| Compound | Space group | System | Theory | Remark | Result | experiment |
|---|---|---|---|---|---|---|
| S₂Te₅Zn₇ | R3m, No. 160 | Se on the S site (Se_S) (site 1 of 2), 25% Se doping | vdW-DF3-opt1 | - | calculated widest gap in the density of states around E_F 0.230 eV; calculated energy gap between occupied and unoccupied states 0.230 eV | - |
| O₆SnSr₂Zr | P2₁/c, No. 14 | Bi on the Sn site (Bi_Sn), 1/4 substitution | DD-PBE0 | - | calculated widest gap in the density of states around E_F 2.306 eV; calculated energy gap between occupied and unoccupied states 0.000 eV | - |
| AlAs₂Ga₅Sb₄ | Cm, No. 8 | neutral Ga on the As site (Ga_As) (next to 4 Ga), 36-atom supercell | mTASK | - | calculated widest gap in the density of states around E_F 0.770 eV; calculated energy gap between occupied and unoccupied states 0.000 eV | - |
| bixbyite indium(III) oxide | - | Au on the In site (Au_In) (site 1 of 2), 1/16 substitution | PBEsol | - | calculated widest gap in the density of states around E_F 0.908 eV; calculated energy gap between occupied and unoccupied states 0.000 eV | undoped In2O3 (Ia-3): band gap = 2.72 eV (single crystal, indirect, optical absorption) |
| As₂Ga₃N | Pmm2, No. 25 | neutral As on the Ga site (As_Ga) (site 1 of 4), 24-atom supercell | HSE06 | - | calculated widest gap in the density of states around E_F 0.273 eV; calculated energy gap between occupied and unoccupied states 0.273 eV | - |
| CsO₈S₂V | P-3, No. 147 | neutral vacant O site (Va_O) (4-fold site), 36-atom supercell | HSE06 | doubtful | calculated widest gap in the density of states around E_F 3.198 eV | - |
| BeAgVO4 | I-4 | - | DSH | - | calculated widest gap in the density of states around E_F 5.303 eV; calculated energy gap between occupied and unoccupied states 5.303 eV | - |
| Ag₂SrTe₂ | I4/mmm, No. 139 | - | GW (G0W0 from r2SCAN) | - | calculated widest gap in the density of states around E_F 1.019 eV; calculated energy gap between occupied and unoccupied states 1.019 eV | - |
| B₂CoGaO₆ | R-3, No. 148 | Sn on the Ga site (Sn_Ga), 1/4 substitution | PBEsol | - | calculated widest gap in the density of states around E_F 1.277 eV; calculated energy gap between occupied and unoccupied states 0.000 eV | - |
| wurtzite ZnSe | P63mc | W substituting for Zn, 1 in 18 | mBJ | doubtful | calculated widest gap in the density of states around E_F 0.981 eV | undoped ZnSe (wurtzite, P63mc): band gap = 2.83 eV (300 K) |
| Ba2BiTaO6 | C2/m | Ni substituting for Bi, 1 in 4 | HSE06 | doubtful: the moment doesn't fit the electron count, so bands are partly filled on this k-mesh | calculated widest gap in the density of states around E_F 2.994 eV; calculated energy gap between occupied and unoccupied states 0.000 eV; net magnetic moment of the simulation cell (spin only) 2 μB; largest local magnetic moment (spin contribution) 1.780 μB | Ba2BiTaO6 (R-3): band gap = 3.2 eV (film, 40 nm, optical absorption) |
| InGa5P2As4 | Pmm2 | neutral P-on-As antisite (site 3 of 4), 24-atom cell | HSE06 | - | calculated widest gap in the density of states around E_F 1.480 eV; calculated energy gap between occupied and unoccupied states 1.480 eV | - |
| cubic BAs | F-43m | - | M08-HX | - | calculated widest gap in the density of states around E_F 3.684 eV; calculated energy gap between occupied and unoccupied states 3.684 eV | band gap = 1.81 eV (cubic) |
| CdSe₇Zn₆ | R3m, No. 160 | - | HISS | - | calculated widest gap in the density of states around E_F 2.361 eV; calculated energy gap between occupied and unoccupied states 2.361 eV | - |
| F₆Na₂Th | P-31m, No. 162 | neutral vacant Na site (Va_Na), 27-atom supercell | HSE06 | - | calculated widest gap in the density of states around E_F 8.720 eV; calculated energy gap between occupied and unoccupied states 0.000 eV; net magnetic moment of the simulation cell (spin only) 1 μB; largest local magnetic moment (spin contribution) 0.081 μB | - |
| Al₅As₄GaSb₂ | P3m1, No. 156 | neutral Sb on the As site (Sb_As) (site 3 of 4), 48-atom supercell | HSE06 | - | calculated widest gap in the density of states around E_F 0.626 eV; calculated energy gap between occupied and unoccupied states 0.626 eV | - |
| BiO₃Y | C2/c, No. 15 | - | HSE06 | - | calculated widest gap in the density of states around E_F 4.321 eV; calculated energy gap between occupied and unoccupied states 4.321 eV | BiO3Y (defective fluorite-type cubic, Fm-3m): smallest direct gap = 3.6 eV (film, spectroscopic ellipsometry and optical transmission) |
| Cl₄Cs₂I₂Te | I4/mmm, No. 139 | neutral vacant Cl site (Va_Cl), 36-atom supercell | r2SCAN+rVV10 | - | calculated widest gap in the density of states around E_F 1.006 eV; calculated energy gap between occupied and unoccupied states 1.006 eV | - |
| Al₂GaIn₄P₇ | Imm2, No. 44 | S on the P site (S_P) (site 3 of 7), 1/14 substitution | TASK | - | calculated widest gap in the density of states around E_F 1.964 eV; calculated energy gap between occupied and unoccupied states 0.000 eV | - |
| orthorhombic antiperovskite Ba₃OSi | - | neutral Cu interstitial (Cuᵢ), 40-atom supercell | r2SCAN+D3(BJ)-ATM | - | calculated widest gap in the density of states around E_F 0.458 eV; calculated energy gap between occupied and unoccupied states 0.000 eV | undoped Ba3OSi (orthorhombic inverse perovskite, Pnma): band gap = 0.62 eV (ceramic, 300 K, diffuse reflectance) |
| LuAP | Imma, No. 74 | - | r2SCAN | - | calculated widest gap in the density of states around E_F 5.213 eV; calculated energy gap between occupied and unoccupied states 5.213 eV | - |
| tantalum phosphide | I4₁md, No. 109 | Nb on the Ta site (Nb_Ta), 25% Nb doping | B3PW91 | doubtful | calculated widest gap in the density of states around E_F 0.390 eV; calculated energy gap between occupied and unoccupied states 0.390 eV | undoped TaP (I41md): band gap = 0 eV (metallic, no gap) |
| Cd5HgTe6 | P1 | neutral Hg-on-Te antisite (site 1 of 6), 24-atom cell | HSE06 | doubtful | calculated widest gap in the density of states around E_F 0.871 eV; calculated energy gap between occupied and unoccupied states 0.316 eV | - |
| IGZO | R3m, No. 160 | - | WC | - | calculated widest gap in the density of states around E_F 1.299 eV; calculated energy gap between occupied and unoccupied states 1.299 eV | InGaZnO4 (R-3m): band gap = 3.5 eV (single crystal) |
| MgCd3SeTe3 | Amm2 | - | r2SCAN+D3(BJ)+SOC | - | calculated widest gap in the density of states around E_F 0.956 eV; calculated energy gap between occupied and unoccupied states 0.956 eV | - |
| Al₂GaP₃ | P3m1, No. 156 | neutral vacant P site (Va_P) (next to 1 Al and 3 Ga), 24-atom supercell | r2SCAN | doubtful: the moment doesn't fit the electron count, so bands are partly filled on this k-mesh | calculated widest gap in the density of states around E_F 0.311 eV; calculated energy gap between occupied and unoccupied states 0.000 eV | - |
| InSiTe₃ | P-31m, No. 162 | Tl on the Si site (Tl_Si), 16.7% Tl doping | HSE06+D3(BJ) | - | calculated widest gap in the density of states around E_F 0.304 eV; calculated energy gap between occupied and unoccupied states 0.000 eV | - |
| GeS2 | I-42d | Si substituting for S, 1 in 20 | vdW-DF3-opt2 | doubtful: it relaxed to a cell whose proportions differ from the given one's by over 8% | calculated widest gap in the density of states around E_F 1.001 eV; calculated energy gap between occupied and unoccupied states 1.001 eV | undoped GeS2 (phase not stated): band gap = 3.4 eV |
| Mg2Si | Fm-3m | Co substituting for Mg, 1 in 16 | HSE03 | - | calculated widest gap in the density of states around E_F 0.304 eV; calculated energy gap between occupied and unoccupied states 0.304 eV | undoped Mg2Si (antifluorite, Fm-3m): band gap = 0.77 eV (0 K, indirect) |
| Mg2Pb3S3Se2 | Cm | neutral Pb vacancy (site 2 of 3), 30-atom cell | MS2 | - | calculated widest gap in the density of states around E_F 1.110 eV; calculated energy gap between occupied and unoccupied states 0.000 eV | - |
| Cu₂F₂H₃KO₈P₂ | C2/m, No. 12 | - | HSE06 | doubtful | calculated widest gap in the density of states around E_F 3.891 eV | - |
| Ba₃In₂P₄ | C2/c, No. 15 | As on the P site (As_P) (site 1 of 2), 1/16 substitution | PBEsol+D3(BJ) | - | calculated widest gap in the density of states around E_F 1.089 eV; calculated energy gap between occupied and unoccupied states 1.089 eV | - |